formula & symmetry & case & theory & remark & result & lab value \\
\hline
MoNi3 & Pmmn & -1.2% biaxial strain in the (010) plane & hybrid DFT (HSE06) & - & average volume per atom 11.3 Å3/atom & unstrained MoNi3 (Pmmn): volume 11.90 Å³/atom (diffraction) \\
Cl & Pbca & at 8 GPa & HSE06+D3 & - & computed direct band gap 3.397 eV; direction-averaged hole mass m_h (harmonic mean) 1.698 m_0 & - \\
MnCuTl₂Cl₆ & C2/m & spins parallel & DFT-PBEsol & - & highest spin moment of any atom 3.747 μ_B & - \\
Cu₄AgPt₃ & P2/m & - & WC & doubtful: it includes the strain energy of another functional's geometry & formation energy -0.08 eV atom⁻¹ & - \\